Calculated properties

crystal & space group & case & experiment & theory & remark & result \\
\hline
In$_{3}$O$_{6}$Sc & R3 & neutral vacant In site (site 1 of 3), vs. pure elements, 30 atoms/cell & - & RPBE & doubtful: it includes the strain energy of another functional's geometry & defect formation energy 7.9 eV \\
gallium nitride (GaN) & - & (10$\bar{1}$0) surface, thickness t = 5.5 Å & electron affinity = 4.06 eV ((10-10) face, scanning tunnelling spectroscopy in vacuum) & r²SCAN & - & electron affinity 3.6 eV \\
chromium phosphide (CrP) & P6$_{3}$/mmc & (11$\bar{2}$0) surface, thickness t = 6.0 Å & - & GGA-PBE & doubtful & density of states within about 0.2 eV of the Fermi level 0.997 states/eV per atom \\
InGaSeTe & Cm & sheet, 2 layers & - & HSE06@PBE & - & theoretical band gap 1.4 eV \\